DFT results

We ran DFT (r2SCAN) on the (110) surface of TiRhCu in I4mm (11.1 Å film) and found that its electron work function is 4.46 eV.
When YHfCo4 in F-43m is calculated with DFT (r2SCAN), the cell length a is 7.014 Å.
We ran DFT-PBEsol on a CrB-type vanadium monoboride(100) slab (d_slab = 4.5 Å) and found that its surface energy γ is 4.75 J m⁻².
We ran hybrid DFT (HSE06) on LiMgH3 in R-3 and found that its average volume per atom is 9.5 Å³/atom.
We ran DFT-PBEsol on a Bi_Pb center (site 2 of 2) in AcFePb2O6 in R3 (1 out of 6) and found that its total spin magnetic moment of the cell is 14 Bohr magnetons and its largest local magnetic moment (spin contribution) is 3.797 Bohr magnetons.
When a V_Se⁰ center (site 1 of 3) in Sc5TeSe5 in P-1 (33-atom supercell, elemental reference states) is calculated with AM05 (remark: doubtful: it includes the strain energy of another functional's geometry), the formation enthalpy is 4.27 eV.
We ran r2SCAN+D3(BJ) on ZrPt2Se3Te3 in Cm and found that its average volume per atom is 24.4 Å³/atom.
When a La2PtAl6Si4(10-11) slab in R-3m (d_slab = 10.8 Å) is calculated with hybrid DFT (HSE06), the DOS within ~0.2 eV of EF is 0.238 states/eV per atom.
When a CrIr(11-20) slab in P-6m2 (d_slab = 9.3 Å) is calculated with DFT (r2SCAN) (remark: doubtful: the cells may be in different spin or electronic states, so their differences needn't come from the stated change), the DOS within ~0.2 eV of EF is 0.868 states/eV per atom.
When ScZrRu2 in Fm-3m is calculated with SevenNet-0 (machine-learned potential), the average volume per atom is 17.1 Å³/atom.
When the (0001) surface of Cr3N2 in R-3c (9.4 Å film) is calculated with DFT (r2SCAN), the DOS within ~0.2 eV of EF is 0.821 states/eV per atom.
When a Ti5MoRu4(110) slab in P4/mmm (d_slab = 8.6 Å) is calculated with DFT (r2SCAN), the mean nearest-neighbour (NN) spacing is 2.590 Å, the slab thickness between the outermost nuclei is 6.758 Å and the minimum interatomic distance is 2.523 Å.
When a neutral Ge-on-Ru antisite (site 3 of 3) in Sc6Ru5Ge in Immm (24-atom cell, from the pure elements) is calculated with TM (remark: doubtful: it includes the strain energy of another functional's geometry), the formation enthalpy is -1.10 eV.
When a MgPd2As(001) slab in Pnma (d_slab = 5.6 Å) is calculated with HSEsol (remark: doubtful: it includes the strain energy of another functional's geometry), the surface energy γ is 1.19 J m⁻².
We ran DFT-PBEsol on Mg2Zn3Al2 in C2/m and found that its DOS within ~0.2 eV of EF is 0.309 states/eV per atom, its polycrystalline shear modulus in the Voigt-Reuss-Hill approximation is 24.58 GPa, its isotropic Young's modulus in the Voigt–Reuss–Hill (VRH) scheme is 65.54 GPa, its Poisson's ratio from the Hill-averaged bulk and shear moduli is 0.333, its polycrystalline longitudinal elastic wave velocity vl is 4.810 km/s and its shear sound speed (polycrystalline) is 2.405 km/s.
We ran DFT-PBEsol on an YScInN3(100) slab in P4/nmm (d_slab = 9.9 Å) and found that its surface energy γ is 2.04 J m⁻².
When a (010) film of AuSn4 (about 12 Å thick, with Sb for the outermost Sn) is calculated with HISS, the electron work function is 4.62 eV.
We ran DFT (r2SCAN) on Pd2AuGa2 in P4/mbm and found that its DOS within ~0.2 eV of EF is 0.278 states/eV per atom.
When Ba substituting for Ca in CaPdBN in P4/nmm (1 in 16) is calculated with WC (remark: doubtful: it includes the strain energy of another functional's geometry), the ΔE_sub is 1.06 eV.
We ran hybrid DFT (HSE06) on the (110) surface of Ba3In2As4 in C2/m (12.5 Å film) and found that its calculated band-gap energy is 1.22 eV.
We ran DFT-PBEsol on the (110) surface of Sc2NiAl in P4/mmm (9.1 Å film) and found that its electron work function is 3.76 eV.
We ran MACE-MPA-0 (machine-learned potential) on MgGeO3 in Cm and found that its average volume per atom is 11.3 Å³/atom. Experiment gives MgGeO3 (C2/c) a volume of 10.88 Å³/atom (293 K, diffraction).
When a V_Be⁰ center in BeSe (beryllium selenide) in P4/nmm (calculated in a cell of 64 atoms) is calculated with PBEsol+D3(BJ) (remark: doubtful: the moment doesn't fit the electron count, so bands are partly filled on this k-mesh), the total spin magnetic moment of the cell is 1.188 Bohr magnetons and the largest local magnetic moment (spin contribution) is 0.099 Bohr magnetons.
When a V_Pd⁰ center (site 2 of 3) in Pd3Al in P4/mbm (32-atom supercell, Al-rich conditions) is calculated with hybrid DFT (HSE06) (remark: doubtful: it includes the strain energy of another functional's geometry), the formation enthalpy is 0.41 eV.
We ran WC on Mo (molybdenum) in Im-3m and found that its DOS within ~0.4 eV of EF is 0.695 states/eV per atom.
When Rb2Li4Ac2Bi3Sb in Cm is calculated with DFT-PBEsol (remark: doubtful), the total (electronic + ionic) dielectric constant is 20.5.
When a Zr3MnAl3Si2(10-10) slab in P-62m (d_slab = 17.0 Å) is calculated with r2SCAN+rVV10, the DOS within ~0.2 eV of EF is 0.424 states/eV per atom.
When the (10-11) surface of MgCu2Se2 in R-3m (10.0 Å film) is calculated with DFT-PBEsol, the ionisation energy is 4.75 eV.
We ran DFT (r2SCAN) on Si substituting for Al (6-fold site) in Cu2Al3 in P-3m1 (1 in 18) and found that its ΔE_sub is 1.05 eV.
We ran PET-OMat-S (machine-learned potential) on CaSn2Bi2 in R-3m and found that its average volume per atom is 33.4 Å³/atom.
When a neutral W vacancy in Ta3W2Fe in P4/mmm (24-atom cell) is calculated with DFT-PBEsol, the DOS within ~0.4 eV of EF is 0.762 states/eV per atom, the degree of spin polarisation around EF is 9.73 %, the total spin magnetic moment of the cell is 2.345 Bohr magnetons and the largest local magnetic moment (spin contribution) is 1.013 Bohr magnetons.
We ran PET-OMAD-S (machine-learned potential) on K2NiF6 (dipotassium hexafluoronickelate) in Fm-3m and found that its average volume per atom is 14.7 Å³/atom.